OsAl (Pm-3m) by optB86b-vdW on r2SCAN geometries -> ΔH$_{f}$ -0.37 eV atom⁻¹; vs experimental value: formation enthalpy -77 kJ/mol (powder, direct synthesis calorimetry)